First-principles data

- tetragonal Y-Pt-In compound Y2Pt2In [P4/mbm, tetragonal]: SevenNet-l3i5 (machine-learned potential) volume 22.5 Å3/atom
- monoclinic Na2AlNiO4 (sodium aluminum nickel oxide) [P2/m, monoclinic], 6 GPa: r²SCAN (remark: not the ground state) volume 9.2 Å3/atom
- monoclinic ScO2 (scandium dioxide) [C2/m, monoclinic], (001) in-plane biaxial strain of +2.4%: HSE06 volume 10.7 Å3/atom
- hexagonal NbS (niobium monosulfide) [P6_3/mmc, hexagonal], starting from the wurtzite structure: PBEsol volume 18.4 Å3/atom; vs experiment: NbS (P-6m2): volume 15.55 Å³/atom (diffraction)
- MgTi2O4 [Fd-3m], +2.4% uniaxial strain along [111]: PBEsol volume 10.8 Å3/atom
- tetragonal Ca2NiN2 (calcium nickel nitride) [I4/mmm, tetragonal]: HSE06 volume 15.5 Å3/atom; vs experiment: volume 15.56 Å³/atom (297 K, diffraction)
- tetragonal La-Ag-Sn compound La2Ag3Sn6 [I4mm, tetragonal]: r²SCAN volume 26.0 Å3/atom
- rhombohedral HfZrVS6 (hafnium zirconium vanadium sulfide) [R3, rhombohedral]: rVV10 volume 21.2 Å3/atom
- hexagonal V-Zn-Ga compound VZnGa [P6_3/mmc, hexagonal], 1.5 GPa: OFR2 volume 13.7 Å3/atom
- triclinic C7H3ClN2O2 [P-1, triclinic], (001) in-plane biaxial strain of +1.5%: r²SCAN+rVV10 volume 12.2 Å3/atom; vs experiment: unstrained C7H3ClN2O2 (P-1): volume 12.91 Å³/atom (294 K, diffraction)
- monoclinic Al2In2BP5 [Cm, monoclinic]: GFN1-xTB (tight binding) volume 21.1 Å3/atom
- matlockite-type BaFCl [P4/nmm]: optB88-vdW volume 23.9 Å3/atom; vs experiment: volume 23.56 Å³/atom (diffraction)
- hexagonal WC (tungsten carbide) [P6_3/mmc, hexagonal]: MS1 volume 10.4 Å3/atom; vs experiment: WC (P-6m2): volume 10.38 Å³/atom (300 K, diffraction)
- rhombohedral Cr3HfC2N2 [R-3m, rhombohedral]: r²SCAN (remark: not the ground state; doubtful) volume 9.9 Å3/atom
- tetragonal BeCN2 [I-42d, tetragonal]: BEEF-vdW volume 9.7 Å3/atom
- tetragonal Co-Au compound CoAu3 [I4/mmm, tetragonal]: LDA (remark: not the ground state) volume 15.1 Å3/atom
- rhombohedral ordered Cd0.375Zn0.625Se0.5Te0.5 [R3m, rhombohedral]: PBEsol volume 27.3 Å3/atom
- orthorhombic CuInSe2 (copper indium diselenide) [Ima2, orthorhombic], C2 ordered phase: PBEsol volume 24.0 Å3/atom; vs experiment: CuInSe2 (I-42d): volume 24.30 Å³/atom (293 K, diffraction)
- YGa [Cmcm], +1% uniaxial strain along [100]: r²SCAN volume 24.0 Å3/atom; vs experiment: unstrained YGa (Cmcm): volume 23.79 Å³/atom (diffraction)
- triclinic H3Se2 [P1, triclinic], 4 GPa: HSE06+D3 volume 13.8 Å3/atom
- hexagonal ordered FrZn0.5Cd0.5As [P-6m2, hexagonal], (0001) in-plane biaxial strain of +1.5%: HSEsol+SOC volume 33.6 Å3/atom
- monoclinic V5S8 (pentavanadium octasulfide) [C2/m, monoclinic], (100) in-plane biaxial strain of +1.5%: PBEsol volume 15.9 Å3/atom
- monoclinic ordered Al0.5Ga0.5In3N3Sb [Cm, monoclinic]: PBEsol volume 17.7 Å3/atom
- orthorhombic Ba-Ir-In compound BaIr2In5 [Immm, orthorhombic]: r²SCAN volume 24.4 Å3/atom